formula  symmetry  system  theory  remark  result  observed
TiCd2  No. 191  -  PBEsol  -  lowest optical phonon frequency at Γ (imaginary shown as negative) 41.71 cm⁻¹  -
YGa2AlN4  No. 6  -  r2SCAN  -  a-axis length 5.208 angstrom; b 3.309 angstrom; cell length c 5.873 angstrom; volumetric mass density 5.108 g cm⁻³; nearest-neighbor distance averaged over all atoms 1.942 angstrom; conventional unit-cell parameter β 90.95 °  -
In2AlBSb4  No. 38  -  r2SCAN  -  lowest optical phonon frequency at Γ (imaginary shown as negative) 37.21 cm⁻¹  -
InSe3  No. 1  -  PET-OMat-S+D3(BJ) (machine-learned potential)  -  compression modulus 21 GPa  -
KCuO  No. 139  -3% biaxial strain in the (001) plane  r2SCAN+D3(BJ)  -  cell volume per atom 18 Å³ per atom  unstrained KCuO (I4/mmm): volume 19.82 Å³/atom (diffraction)
Al2B5N6P  R3m  +3% biaxial strain in the (0001) plane  optB88-vdW  -  computed minimum vertical band gap 1.450 eV  -
Au3Cd  Pm-3m  -  HSE06  doubtful  average Fermi velocity 12.17 10⁵ m/s  -
HfTi2FeOs2Al6  No. 44  -  TASK  doubtful  mh* (harmonic average over directions) 0.600 m_e  -